According to rVV10, Se4Te4WZr3 [P3m1, no. 156] has an atomic volume of 27 Å³ per atom. At the PBEsol level, Ca2N2Ru [I4/mmm, no. 139] shows an atomic volume of 15 Å³ per atom. According to TM, Hf4RhZn [P4/mmm, no. 123] (+2% equibiaxial strain in (001)) has an atomic volume of 19 Å³ per atom. At the MACE-MPA-0 (machine-learned potential) level, Nb4C3N [Fmm2] shows an atomic volume of 12 Å³ per atom. According to r2SCAN, Ta5W [P4/mmm] has an atomic volume of 18 Å³ per atom. At the PBEsol level, BeSeTeZn [P3m1, no. 156] (under an applied pressure of 0.5 GPa) shows an atomic volume of 22 Å³ per atom. According to MACE-MPA-0 (machine-learned potential), GeHNa [P21/m, no. 11] has an atomic volume of 18 Å³ per atom. At the HSE06 level, SrRuCdH6 [R3m] shows an atomic volume of 11 Å³ per atom. According to LDA, AlNbNiRu [I-4m2, no. 119] (under an applied pressure of 4 GPa) has an atomic volume of 13 Å³ per atom. According to PET-MAD-S 1.6 (machine-learned potential), GeO8Zr3 [I-42m, no. 121] (+2% equibiaxial strain in (110)) has an atomic volume of 11 Å³ per atom. As measured, unstrained GeO8Zr3 (I-42m) has a volume of 10.91 Å³/atom (diffraction). According to PBEsol, PbS2Se2Si [C2, no. 5] has an atomic volume of 27 Å³ per atom. At the PBEsol level, Ag4Br5Na [I4/mmm, no. 139] (-0.8% equibiaxial strain in (001)) shows an atomic volume of 23 Å³ per atom. At the r2SCAN level, N5Nb3TaTi [P3m1, no. 156] shows an atomic volume of 11 Å³ per atom. At the r2SCAN+D3(BJ) level, Be2O4Pd [Cmmm, no. 65] shows an atomic volume of 8 Å³ per atom. At the HSE06 level, LiNi4Sb [C2/m, no. 12] shows an atomic volume of 12 Å³ per atom. At the PBEsol level, Al2As2InN [P3m1, no. 156] shows an atomic volume of 20 Å³ per atom. At the MACE-MPA-0 (machine-learned potential) level, Li5Pd [P-62m] shows an atomic volume of 16 Å³ per atom. At the PET-MAD-S 1.6 (machine-learned potential) level, AsCaGePd2 [Fmm2, no. 42] shows an atomic volume of 19 Å³ per atom. At the OFR2 level, BrCs2F4OTa [I4mm, no. 107] shows an atomic volume of 24 Å³ per atom. According to r2SCAN, ScIn2AlN4 [Cmmm] (at 4.5 GPa) has an atomic volume of 11 Å³ per atom. At the r2SCAN+SOC level, KNa2RbSSe [Imm2, no. 44] shows an atomic volume of 28 Å³ per atom. At the r2SCAN+D3(BJ) level, GaAlP2 [R3m] shows an atomic volume of 20 Å³ per atom. At the PBEsol level, Ba2ScAsO6 [Fm-3m] shows an atomic volume of 13 Å³ per atom. According to MACE-MPA-0 (machine-learned potential), HgMgTe3Zn [Imm2, no. 44] has an atomic volume of 34 Å³ per atom.